MACE-MPA-0 (machine-learned potential) gives monoclinic Pb4Sn3Te7 in C2/m, No. 12 a K0 of 37 GPa.
PET-OMAD-S (machine-learned potential) gives VTa2NbC4 in Pmm2 a K0 of 291 GPa.
MACE-MPA-0 (machine-learned potential) gives CuAl2O4 in Fd-3m (on the lattice of CuGa2O4) a K0 of 107 GPa.
PET-OMat-S (machine-learned potential) gives Co3Pd3In2Sb2 in Pmm2 a K0 of 109 GPa.
PBEsol gives Mg4TiSiO8 in P3m1 a K0 of 116 GPa.
PET-OMat-S (machine-learned potential) gives hexagonal RePd9 in P-6m2, No. 187 a K0 of 173 GPa.
PBEsol predicts that cubic scandium nitride in F-43m, No. 216 (fixed InN cell) has a K0 of 104 GPa. Measurements on ScN (Fm-3m) find a bulk modulus of 221 GPa (powder, synchrotron XRD in a diamond anvil cell to 53.9 GPa).
PBE predicts that Ge in P43212 has a K0 of 52 GPa. As measured, Ge (P43212) has a bulk modulus of 76 GPa (Ge-III, st12, pressure derivative fixed at 5, compression).
PBE predicts that SrPbO2 in R-3m (at 4 GPa) has a K0 of 104 GPa.
PET-OMAD-S+D3(BJ) (machine-learned potential) gives Sb2Te2ClI in P3m1 a K0 of 32 GPa.
SevenNet-l3i5 (machine-learned potential) gives monoclinic Hf2Ni2GeSi3 in Pm, No. 6 (remark: doubtful: it relaxed to a cell whose proportions differ from the given one's by over 8%) a K0 of 137 GPa.
MACE-MPA-0 (machine-learned potential) gives hexagonal CaAg5 in P6/mmm, No. 191 a K0 of 59 GPa.